Within DFT-HSE06, YRh2B2C (space group Fmmm) is found to have a calculated band gap of 0.00 eV. A 2D form of hexagonal LaHBr2 (space group No. 194) (thickness of 2 layers) was studied in EV93, where its calculated band gap equals 3.85 eV. A (010) film of Fe2P2O7 (about 12 Å thick) was studied in WC, where its calculated band gap equals 0.23 eV. When bulk BaCrO4 (Pnma) is measured, the band gap is 2.63 eV. Within DFT-r2SCAN, the (0 0 1) surface plane of orthorhombic barium chromate (BaCrO4) (space group No. 63) (11.9 Å thick layer) is found to have a calculated band gap of 2.63 eV. Within DFT-HSE06, hexagonal Cu12InGaSn2 (space group No. 187) is found to have a calculated band gap of 0.00 eV. A (100)-oriented film of IrNi4 (approximately 8 Å thick, {310} in cubic notation) was studied in PBEsol+DMFT, where its calculated band gap equals 0.00 eV. Experiment gives bulk LaSeF (P63/mmc) a band gap of 2.81 eV (powder, diffuse reflectance). The (11-20) surface plane of hexagonal lanthanum fluoride selenide (LaSeF) (space group No. 194) (6.3 Å thick layer) was studied in DFT-HSE06, where its calculated band gap equals 2.82 eV. The (001) surface of Cd2CuP2O8 (space group P-1) (19.5 Å film) was studied in HISS, where its calculated band gap equals 4.99 eV. rhombohedral Ca4Ag2InGa (11-20) (space group No. 166) (7.8 Å thick layer) was studied in r2SCAN+SOC, where its calculated band gap equals 0.00 eV. Within B3LYP, rhombohedral Cs3BiTe3 (space group No. 160) is found to have a calculated band gap of 2.10 eV. Within DFT-HSE06, orthorhombic CN (0 1 0) (space group No. 58) (10.6 Å thick layer) is found to have a calculated band gap of 0.00 eV. When bulk Zr2Si (tetragonal, I4/mcm) is measured, the band gap is 0 eV (metallic, no gap). The (1 0 0) surface plane of tetragonal dizirconium silicide (Zr2Si) (space group No. 139) (9.7 Å thick layer) was studied in r2SCAN+SOC, where its calculated band gap equals 0.00 eV. Experiment gives MnBr2 (P-3m1) a band gap of 4.4 eV (film, 1 layer, 1.7 K, scanning tunnelling spectroscopy). hexagonal manganese(II) bromide (MnBr2) (space group No. 186) was studied in DFT-HSE06, where its calculated band gap equals 3.84 eV. monoclinic Pb3SSe2 (0 1 0) (space group No. 11) (8.5 Å thick layer) was studied in HSEsol, where its calculated band gap equals 1.75 eV. trigonal RbCrVCl6 (space group No. 149) was studied in DFT-HSE06, where its calculated band gap equals 2.06 eV. Within DFT-HSE06, tetragonal RbCl2 (space group No. 139) is found to have a calculated band gap of 4.25 eV. rhombohedral Y2Hf2Ir3 (10-11) (space group No. 166) (3.9 Å thick layer) was studied in HISS, where its calculated band gap equals 0.00 eV. MgYNi2Ga2 (space group P-3m1) was studied in MS-B86bl, where its calculated band gap equals 0.00 eV. tetragonal Mg2NbPd3 (1 0 1) (space group No. 123) (8.5 Å thick layer) was studied in DFT-HSE06, where its calculated band gap equals 0.00 eV. Within DFT-HSE06, tetragonal ScHfCoZn (1 1 0) (space group No. 99) (9.0 Å thick layer) is found to have a calculated band gap of 0.00 eV. Within PBEsol+DMFT, the (001) surface of Mn3IrSi (space group P213) (12.5 Å film) is found to have a calculated band gap of 0.00 eV. Within DFT-HSE06, monoclinic Au3Ag2Sn2 (1 1 0) (space group No. 12) (7.6 Å thick layer) is found to have a calculated band gap of 0.00 eV. cubic MgZrRhIn (1 1 0) (space group No. 216) (7.0 Å thick layer) was studied in MS-B86bl, where its calculated band gap equals 0.00 eV. Within DFT-HSE06, monoclinic La2Rh2Zn (space group No. 15) is found to have a calculated band gap of 0.00 eV. Pd2In (space group Pnma) was studied in DFT-HSE06, where its calculated band gap equals 0.00 eV. Within DFT-HSE06, orthorhombic Ir2CoNiRh2Al8 (space group No. 44) is found to have a calculated band gap of 0.00 eV. monoclinic IrPtGe2 (0 1 0) (space group No. 11) (5.5 Å thick layer) was studied in r2SCAN+SOC, where its calculated band gap equals 0.00 eV. Within HSEsol, the (11-20) surface of LaPt2PdSi2 (space group P-3m1) (10.5 Å film) is found to have a calculated band gap of 0.00 eV. Sr3In2As4 (space group C2/m) was studied in DFT-r2SCAN, where its calculated band gap equals 0.47 eV. Within DFT-PBEsol, the (100) surface of Zr2N2O (space group I4/mmm) (12.0 Å film) is found to have a calculated band gap of 1.95 eV. orthorhombic BaSrNiH4 (space group No. 63) was studied in DFT-HSE06, where its calculated band gap equals 0.99 eV. orthorhombic SrAu2SiSe4 (1 0 0) (space group No. 23) (6.6 Å thick layer) was studied in DFT-r2SCAN, where its calculated band gap equals 2.68 eV.